Calculated properties

Within r2SCAN, SrGa2 (P6/mmm, no. 191) (+4.5% axial strain in the [1-100] direction) is found to have an atomic volume of 26 Å³/atom.

In the lab, C6H18Cl4P2Si (P21/c) shows a volume of 11.17 Å³/atom (120 K, diffraction). Within HSE06+D3, C6H18Cl4P2Si (P21/c, no. 14) is found to have an atomic volume of 11 Å³/atom.

Within PBEsol, Pd9CoSn2 (P4/mmm, no. 123) is found to have an atomic volume of 15 Å³/atom.

Within r2SCAN, Hf5ZrMnZn5 (Imm2, no. 44) is found to have an atomic volume of 17 Å³/atom.